Computed values

In6PAs5 (space group Cm) / GFN1-xTB (tight binding) (remark: without LO-TO splitting) / highest optical phonon frequency at Γ: 326 cm-1
Mg2CdZn2Se5 (space group Imm2) / DFT (PBEsol) (remark: without LO-TO splitting) / highest optical phonon frequency at Γ: 330 cm-1
TiSiC₂ (space group #156), (0001) plane strained biaxially by -0.75% / DFT (PBEsol) (remark: without LO-TO splitting) / highest optical phonon frequency at Γ: 727 cm-1
Au₃In intermetallic (space group #225) / DFT (PBEsol) (remark: without LO-TO splitting) / highest optical phonon frequency at Γ: 125 cm-1
LiBiO₃ (lithium bismuthate) (space group #167), cell parameters taken from LiNbO₃ / SevenNet-0 (machine-learned potential) (remark: without LO-TO splitting) / highest optical phonon frequency at Γ: 701 cm-1
ZrN (zirconium(III) nitride) (space group #194), (112̄0) plane strained biaxially by -0.5% / DFT-LDA (remark: without LO-TO splitting) / highest optical phonon frequency at Γ: 669 cm-1
GaTe (gallium monotelluride), sheet / DFT (PBEsol) (remark: without LO-TO splitting) / highest optical phonon frequency at Γ: 290 cm-1
CoAu₂Cu intermetallic (space group #12) / PET-OMat-S (machine-learned potential) (remark: without LO-TO splitting) / highest optical phonon frequency at Γ: 217 cm-1
anatase HfO2 (space group I41/amd) / DFT-LDA (remark: without LO-TO splitting) / highest optical phonon frequency at Γ: 671 cm-1 [expt.: HfO2 (P21/c): highest zone-centre phonon = 773 cm⁻¹ (Raman scattering)]
WC-type molybdenum monophosphide, at 5 gigapascals / PET-MAD-S 1.6 (machine-learned potential) (remark: without LO-TO splitting) / highest optical phonon frequency at Γ: 381 cm-1 [expt.: MoP (P-6m2) at ambient pressure: highest zone-centre phonon = 409 cm⁻¹ (single crystal, Raman at room temperature)]
iron indium titanium oxide FeIn₂TiO₆ (space group #187) / PET-OMat-S (machine-learned potential) (remark: without LO-TO splitting) / highest optical phonon frequency at Γ: 605 cm-1
ZnTe (zinc telluride) (space group #216), +2.4% biaxial strain parallel to (001), zero out-of-plane strain / revPBE+D3(BJ) (remark: without LO-TO splitting) / highest optical phonon frequency at Γ: 176 cm-1 [expt.: unstrained ZnTe (zinc blende, F-43m): highest zone-centre phonon = 177 cm⁻¹ (single crystal, 300 K, off-resonance Raman)]
Sn4ZnTe5 (space group I4/mmm) / PET-OMAD-S (machine-learned potential) (remark: without LO-TO splitting) / highest optical phonon frequency at Γ: 134 cm-1
cesium potassium magnesium telluride CsKMgTe₂ (space group #115) / DFT (PBEsol) (remark: without LO-TO splitting) / highest optical phonon frequency at Γ: 226 cm-1
rutile SnO2 (space group P42/mnm), -1% biaxial strain in the (110) plane / AM05 (remark: without LO-TO splitting) / highest optical phonon frequency at Γ: 764 cm-1 [expt.: unstrained SnO2 (rutile, P42/mnm): highest zone-centre phonon = 782 cm⁻¹ (single crystal, B2g)]
rutile titanium(IV) oxide, (001) plane strained biaxially by -0.75% / SevenNet-l3i5 (machine-learned potential) (remark: without LO-TO splitting) / highest optical phonon frequency at Γ: 769 cm-1 [expt.: unstrained TiO2 (rutile, P42/mnm): highest zone-centre phonon = 826 cm⁻¹ (single crystal, B2g mode)]